| compound | space group | case | method | remark | result | experimental value |
|---|---|---|---|---|---|---|
| ordered Hf0.5Ti0.5O2(100) surface | I-4m2 | 7.8 Å thick film | HSE03 | - | EA 3.41 eV | - |
| ordered AlP0.5As0.5(11-20) surface | R3m | 11.9 Å thick film | TPSS | - | EA 4.36 eV | - |
| TiGeSi(001) surface | P2/c | 6.1 Å thick film | GGA-PBE | - | calculated electronic band gap 0.00 eV | - |
| monoclinic tungstic oxide | P21/c | neutral V_O (site 2 of 6), 32-atom supercell | HSE | doubtful: the cells may differ in a second way, such as a distortion that only some of them made, so their differences needn't come from the stated change | calculated largest gap near E_F 2.138 eV | WO3 (P21/c): band gap = 2.6 eV (n-type) |
| ordered Cs0.75K0.25Cl | Pm-3m | - | GGA-PBE | - | electron effective mass 0.45 m_e | - |
| silicon(IV) selenide | C2/c | Br_Se, 1/24 substitution | PBEsol+D3 | doubtful: the moment doesn't fit the electron count, so bands are partly filled on this k-mesh | total spin magnetic moment of the cell 0.502 μB; maximum local spin moment 0.061 μB | - |
| ordered Ga0.5Al0.5N(11-20) surface | P3m1 | 7.9 Å thick film | GGA-PBEsol | - | surface energy per unit area 2.16 J m-2 | - |
| CaAuAs | P63/mmc | neutral V_Au, 24-atom supercell | GGA-PBE | - | calculated energy separation between the highest filled and lowest empty states 0.000 eV | - |
| Li3N | P6/mmm | Se substituting for N, under +1% of biaxial strain in the (0001) plane, 1 in 8 | GGA-PBE | - | substitution energy -0.46 eV | - |
| Fe9CoPt2 | P2/m | - | GGA-PBEsol | - | lattice parameter a 5.020 angstrom; cell length b 4.021 angstrom; cell length c 7.176 angstrom; angle between the a and c axes of the conventional cell 92.41 degrees | - |
| ordered Hf0.5Ti0.5Se2 | C2/m | - | LDA | doubtful: it includes the strain energy of another functional's geometry | ΔH_f -1.22 eV atom⁻¹ | - |
| FePdSi4 | R-3m | (11-20) surface, 5.6 Å film | LDA | - | near-Fermi-level density of states (DOS, window half-width ≈ 0.2 eV) 0.435 states/eV per atom | - |
| ordered Ge0.25Si0.75O2 | Pmmm | - | LDA | - | calculated largest gap near E_F 3.760 eV; calculated energy separation between the highest filled and lowest empty states 3.760 eV | - |
| Ca3SnH2(110) surface | Cmcm | 6.9 Å thick film | GGA-PBEsol | - | surface energy per unit area 0.85 J m-2 | - |
| Mg4Zn3O7 | R-3m | - | GGA-PBE | - | ΔH_f -2.11 eV atom⁻¹ | - |
| NaAgCo2O4(010) surface | C2/m | 4.3 Å thick film | GGA-PBE | - | E_vac − E_F 3.93 eV | - |
| ordered Sn0.5Ge0.5O2 | Pnc2 | neutral Ge_Sn, 24-atom supercell | r²SCAN | - | mean outward displacement of first-shell atoms from the defect site -0.106 angstrom; largest displacement of a host atom 0.146 angstrom | - |
| GaBS2 | P-6m2 | C substituting for B, under -1.2% of biaxial strain in the (0001) plane (on the ordered crystal's own axes), 25% C | r²SCAN | doubtful: a missing or small moment may come from starting with too little spin, or none | calculated energy separation between the highest filled and lowest empty states 0.000 eV | - |
| TiMoAl10 | P312 | neutral Ti_Al (site 4 of 5), 36-atom supercell | GGA-PBE | - | near-Fermi-level density of states (DOS, window half-width ≈ 0.4 eV) 0.474 states/eV per atom | - |
| InAl2P3(11-20) surface | P3m1 | 5.9 Å thick film | HSE06@PBE | - | calculated electronic band gap 1.27 eV | - |
| GaAsP2 | Cm | - | PET-OMat-S+D3(BJ) (machine-learned potential) | - | V/N 19.0 Å3/atom | - |
| ordered Sn0.25Si0.25Ge0.5 | P-4m2 | - | GGA-PBE | - | near-Fermi-level density of states (DOS, window half-width ≈ 0.4 eV) 0.059 states/eV per atom; ΔE_mix vs. F-43m SiGe and F-43m SnGe 48.85 meV/atom | - |
| wurtzite zinc monoxide(10-10) surface | P63mc | 5.6 Å thick film | HSE06@PBE | - | valence band maximum below the vacuum level 7.38 eV | ionisation energy = 7.82 eV ((10-10) face) |
| ScZnAlO4(11-20) surface | R3m | 4.9 Å thick film | GGA-PBEsol | - | calculated E_g (direct) 2.499 eV | - |
| rutile TiO2 | P42/mnm | (100) surface, 9.2 Å film | HSEsol | - | calculated electronic band gap 3.98 eV | bulk TiO2 (rutile, P42/mnm): band gap = 3.0 eV (bulk) |
| K2NaN9 | C2/m | - | GGA-PBEsol | - | average electronic part of the relative permittivity 2.284; zero-frequency electronic refractive index (directional average) 1.511 | - |
| fluorite-type cobalt disilicide | Fm-3m | - | LDA | doubtful | near-Fermi-level density of states (DOS, window half-width ≈ 0.4 eV) 0.359 states/eV per atom | - |
| SnSSe(110) surface | Imma | 8.0 Å thick film | PBE+D3(BJ) | - | EA 5.01 eV | - |
| ThCr2Si2-type BaPd2As2 | I4/mmm | Pt_Pd, 1/10 substitution | GGA-PBEsol | - | near-Fermi-level density of states (DOS, window half-width ≈ 0.4 eV) 0.483 states/eV per atom | - |
| Ni | Fm-3m | (110) surface, 9.9 Å film | LDA | - | total magnetic moment per atom 0.65 Bohr magnetons per atom | - |
| TiTaNbC3 | P3m1 | - | GGA-PBE | - | near-Fermi-level density of states (DOS, window half-width ≈ 0.4 eV) 0.333 states/eV per atom | - |
| MgB2TiO6 | R-3 | In_Mg, 1/4 substitution | PET-OMat-S (machine-learned potential) | - | substitution energy 3.05 eV | - |